* tetragonal Ni6SiAs (P4/mmm, No. 123): r²SCAN ωp 2.92 eV, rms Fermi velocity ⟨v_F²⟩^(1/2) 2.78 ×10⁵ m/s, ρ0λ product 17.1 ×10⁻¹⁶ Ω m², minimum plasma frequency 2.60 eV, largest principal value of ωp 3.07 eV, resistivity–mean free path product along the best axis 15.2 ×10⁻¹⁶ Ω m²
* La4Pt3 (R-3c): r²SCAN ρλ along the worst axis 34.8 ×10⁻¹⁶ Ω m²
* orthorhombic Mg2NbBO6 (Pnma, No. 62): r²SCAN + spin-orbit coupling SOC-induced valence-band spin splitting 0.00 meV, linear-in-k valence-band spin-splitting parameter 0.00 eV Å, conduction-band spin splitting 0.00 meV, conduction-band spin-splitting constant α 0.00 eV Å
* Ba2MgAl3Ge4 (P-4m2): r²SCAN Ba 5p PDOS per atom integrated over occupied states 5.9, band center ε_5p − EF of occupied Ba states -14.19 eV, Al 3p PDOS per atom integrated over occupied states 2.1, band center ε_3p − EF of occupied Al states -4.45 eV, Ge 4s PDOS per atom integrated over occupied states 1.5, band center ε_4s − EF of occupied Ge states -8.72 eV
* orthorhombic MgInGaO4 (Imma, No. 74): HSE computed band gap 3.68 eV
* CmZnSbO (P4/nmm): r²SCAN absolute local spin moment on curium including SOC 6.20 μB
* monoclinic titanium pyroarsenate (TiAs2O7) (P2_1/c, No. 14): r²SCAN shifted to the HSE06 gap static index of refraction (electronic only) 1.86, high-frequency dielectric constant ε∞ 3.45, refractive index at 589 nm 1.90, long-wavelength birefringence 0.043, birefringence (λ = 589 nm) 0.048, Abbe no. 28
* ScNiPt2 (P4/mmm): r²SCAN net spin moment 0.16 μ_B/atom
* SrDyAl3O7 (Cmm2): r²SCAN ΔHf -3.44 eV atom⁻¹
* hexagonal Zr6ZnTe2 (P-62m, No. 189): r²SCAN Re εr at 633 nm wavelength 1.1, imaginary part of the dielectric function at 633 nm 22
* orthorhombic Ca3AgO4 (Cmmm, No. 65): r²SCAN + spin-orbit coupling orbital moment μL of Ag for b-axis magnetisation 0.006 μB, Ag orbital magnetic moment (spin quantization axis along a) 0.079 μB
* La4PdCu3 (Pmm2): r²SCAN palladium electric field gradient (Vzz) -7.16 ×10²¹ V/m², η of the EFG at Pd 0.91, magnitude of CQ(Pd) 114 MHz, Pd NQR frequency ν_NQR (highest line) 30.7 MHz
* rhombohedral K3Y3ZrS8 (R-3m, No. 166): r²SCAN+rVV10 shifted to the HSE06 gap absorption threshold for vertical transitions at α = 1 μm⁻¹ 3.07 eV, computed blueshift of the absorption onset from the bandgap 0.27 eV, absorption threshold for vertical transitions at α = 10 μm⁻¹ 3.59 eV, direct contribution to the absorption coefficient at 589 nm 0.00 per μm, ideal solar cell efficiency for a 0.5 μm thick absorber with direct absorption only 3.8 %
* orthorhombic HfTiAs2Te2 (Imm2, No. 44): r²SCAN V/N 21.4 Å³ per atom
* tetragonal La2Cu4GaAl3 (P-4m2, No. 115): r²SCAN V/N 18.6 Å³ per atom
* orthorhombic Sr7Bi3N2 (Cmmm, No. 65): r²SCAN+rVV10 ΔHf -1.03 eV atom⁻¹
* tetragonal CsAuI3 perovskite (I4/mmm, No. 139): HSE computed lowest direct bandgap 0.80 eV, bandgap calculated with spin–orbit coupling (SOC) 0.73 eV, computed min. direct gap (incl. SOC) 0.76 eV [measured: optical gap 1.31 eV (distorted perovskite, optical reflectivity), band gap 1.06 eV (powder, optical absorption edge)]
* HfCu8Au3 (R3m): r²SCAN small-sphere absorption in water over the 400–700 nm range 16 μm²/μm³, small-sphere absorption in water over the 700–1350 nm range 4.4 μm²/μm³
* trigonal Zr3Pd4In2 (P-3m1, No. 164): r²SCAN imaginary dielectric function ε2 (interband only) at 3 eV 14, imaginary dielectric function ε2 (interband only) at 5 eV 9.7
* FrRb2Au3P2 (R-3m): r²SCAN+rVV10 E_above_hull 0.0 meV atom⁻¹, crystallographic density Dx 7.44 g/cm^3, spin-orbit-corrected formation energy per atom -0.562 eV atom⁻¹
* tetragonal YAcCo4B4 (P4/mmm, No. 123): r²SCAN Co 3d PDOS per atom integrated over occupied states 7.8, band center ε_3d − EF of occupied Co states -2.38 eV, B 2p PDOS per atom integrated over occupied states 2.5, band center ε_2p − EF of occupied B states -3.49 eV
* La2ScZrPt2 (Ibam): r²SCAN single-crystal elastic constant C44 13.0 GPa, single-crystal elastic constant C55 34.7 GPa, single-crystal elastic constant C66 12.6 GPa
* orthorhombic YAl2CmO6 (Imm2, No. 44): r²SCAN ΔHf -3.54 eV atom⁻¹
* tetragonal GaHfMoO6 (P4_2nm, No. 102): r²SCAN+U band-gap shift per unit pressure 0.7 meV/GPa, computed band gap volume deformation potential -0.16 eV, computed volume deformation potential of the minimum direct band gap -0.13 eV, logarithmic volume derivative of the magnetic moment 0.43, B 230 GPa
* monoclinic Ag3ReBr2F6 (C2/m, No. 12): r²SCAN computed lowest direct bandgap 0.39 eV, bandgap calculated with spin–orbit coupling (SOC) 0.27 eV
* tetragonal BaZnBi2 (P4/nmm, No. 129): r²SCAN+rVV10 imaginary dielectric function ε2 (interband only) at 3 eV 16, imaginary dielectric function ε2 (interband only) at 5 eV 8.1
* triclinic CrP2O7 (P-1, No. 2): HSE computed lowest direct bandgap 4.54 eV
* monoclinic Fe2CoPt2 (C2/m, No. 12): r²SCAN Fe 3d PDOS at EF (states/eV/Fe atom) 0.63, Co 3d PDOS at EF (states/eV/Co atom) 0.44, Pt 5d PDOS at EF (states/eV/Pt atom) 0.25
* CuNiCr2O8 (C2/m): r²SCAN+U shifted to the HSE06 gap computed blueshift of the absorption onset from the bandgap 0.28 eV, absorption threshold for vertical transitions at α = 10 μm⁻¹ 3.71 eV, direct contribution to the absorption coefficient at 589 nm 0.00 per μm, ideal solar cell efficiency for a 0.5 μm thick absorber with direct absorption only 4.6 %
* trigonal Gd2H2I3Cl (P3m1, No. 156): r²SCAN+rVV10 in-plane (ab) hole effective mass 1.2 m0, hole eff. mass (c direction) 6.1 m0
* rhombohedral Hf3N2 (R-3c, No. 167): r²SCAN shear modulus G 138 GPa, Young modulus 344 GPa, Poisson ratio (ν) 0.24, crystallographic density Dx 13.5 g/cm^3, B 224 GPa, universal elastic anisotropy (AU) 0.00
* tetragonal BaYTl2 (P4/mmm, No. 123): r²SCAN energy width ΔE of the hyperbolic window 0.00 eV, mean interband ε″ (800–2500 nm) 22